DFT results

| compound | space group | system | functional | mean atomic volume [Å^3/atom] | experimental value |
|---|---|---|---|---|---|
| Ni3MnO4 | I4/mmm | - | r2SCAN+U | 9.6 | - |
| BeGe2Si28N40 | Pm, no. 6 | - | r2SCAN | 10.4 | - |
| Gd4IrTe3 | I-43m, no. 217 | - | r2SCAN+rVV10 | 29.0 | - |
| K3InF6 | Pn-3 | - | r2SCAN | 18.0 | K3InF6 (Fd-3): volume 17.36 Å³/atom (diffraction) |
| Hf8N | Pnnm, no. 58 | - | r2SCAN | 20.3 | - |
| Cu2MgAl3PS5 | R3m, no. 160 | - | r2SCAN | 18.7 | - |
| guanajuatite (bismuth(III) selenide) | - | - | r2SCAN+rVV10 | 30.1 | volume 28.11 Å³/atom (diffraction) |
| La5Nd2O10 | P63/mmc, no. 194 | - | r2SCAN | 16.4 | - |
| Ag15CuBe8Ge8O32 | I-4, no. 82 | - | HSE06 | 11.8 | - |
| Mn3H4As2O8 | P-3, no. 147 | - | r2SCAN+U+rVV10 | 12.0 | - |
| Tl3TeO3F3 | Cm | - | r2SCAN | 19.3 | - |
| wurtzite-derived zinc silicon nitride | - | - | r2SCAN | 10.3 | - |
| Tm12SbTe20 | P2/m, no. 10 | - | r2SCAN+rVV10 | 33.4 | - |
| Fe10Pt17Al3 | C2, no. 5 | - | r2SCAN | 14.2 | - |
| tetragonal dysprosium oxychloride | - | - | r2SCAN | 16.7 | - |
| Rh2TiTe7 | Pmmn, no. 59 | - | r2SCAN+D4 | 26.4 | - |
| Zn2Ti3O8 | Cmc21, no. 36 | - | r2SCAN | 10.8 | - |
| YMoS3 | P-31m, no. 162 | - | r2SCAN | 25.7 | - |
| Fe3Co | P4/mmm | - | r2SCAN | 11.5 | - |
| beta-MoO3 | P21/c | - | HSE06 | 13.8 | MoO3 (Pnma): volume 12.69 Å³/atom (diffraction) |
| Y4Si9 | P-6, no. 174 | - | r2SCAN+rVV10 | 20.1 | - |
| Mg8Te7S | P-43m, no. 215 | - | r2SCAN+rVV10 | 31.8 | - |
| Y2Cd5O8 | Immm, no. 71 | - | r2SCAN | 14.1 | - |
| In2TeSe2 | C2, no. 5 | - | r2SCAN+rVV10 | 27.7 | - |
| Hg26O25(O3) | C2, no. 5 | - | HSE06 | 18.4 | - |
| LiRh2Au2In7 | P-1, no. 2 | - | r2SCAN | 20.0 | - |
| Y11AuGa20O48 | C2, no. 5 | - | r2SCANh | 11.6 | - |
| maleevite (BaSi2B2O8) | - | - | r2SCAN | 11.7 | volume 11.57 Å³/atom (diffraction) |
| SrCaNi | P21/m | - | r2SCAN+rVV10 | 32.0 | - |
| TiGa2Al2 | C2/m | no spin | r2SCAN | 15.8 | - |
| CsRu2P2 | I4/mmm, no. 139 | - | r2SCAN | 23.0 | - |
| Rb2HgSe2 | I4/mmm, no. 139 | - | r2SCAN+rVV10 | 40.9 | - |